{"compound": "Ti2HfBa3O9", "space_group": "Pmm2, #25", "system": "+1.6% biaxial strain parallel to (001)", "method": "PBE0", "theoretical band gap [eV]": 4.28}
{"compound": "VSSe", "system": "two-dimensional structure, lattice parameters set to MoSSe values", "method": "DFT-LDA", "theoretical band gap [eV]": 0.00}
{"compound": "MnFeNi2", "space_group": "Cmmm", "system": "+2.4% biaxial strain in the (100) plane", "method": "revTPSS", "theoretical band gap [eV]": 0.00}
{"compound": "RbTeSeO6", "space_group": "Imma", "system": "on the lattice of CsTeSeO6", "method": "r²SCAN", "theoretical band gap [eV]": 0.00}
{"compound": "WSSe", "system": "two-dimensional structure, biaxial in-plane strain ε = -1.2%", "method": "WC", "theoretical band gap [eV]": 1.76}
{"compound": "CuAgS", "space_group": "Cmcm, #63", "method": "DFT-LDA", "remark": "doubtful: it relaxed to a cell whose proportions differ from the given one's by over 8%", "theoretical band gap [eV]": 0.89, "measured": "CuAgS (room-temperature orthorhombic (beta), Cmc21): band gap 0.9 eV (optical diffuse reflectance)"}
{"compound": "MoWS4", "space_group": "Pm, #6", "method": "r²SCAN", "theoretical band gap [eV]": 0.94, "measured": "MoWS4 (alloy, P63/mmc): band gap 1.4 eV (photoluminescence at ambient conditions)"}
{"compound": "3R-InSe", "method": "HSE06@PBE", "theoretical band gap [eV]": 0.85, "measured": "band gap 1.35 eV (at an unstated temperature, from exciton peaks in transmission)"}
{"compound": "rock-salt PbTe", "system": "+1.2% uniaxial deformation along [001]", "method": "GGA-PBEsol", "theoretical band gap [eV]": 0.63, "measured": "unstrained PbTe (rock salt, Fm-3m): band gap 0.19 eV (4 K, earlier experiment)"}
{"compound": "ScAlGa2O6", "space_group": "R3", "method": "GW (G0W0 from PBE)", "theoretical band gap [eV]": 5.67}
{"compound": "ZrHfO4", "space_group": "Pc, #7", "system": "under 5 GPa", "method": "HSE03", "theoretical band gap [eV]": 5.34}
{"compound": "Rb6ClBr5", "space_group": "C2/m", "system": "+1% biaxial strain in the (100) plane, other dimensions held", "method": "HSE06@PBE", "theoretical band gap [eV]": 5.20}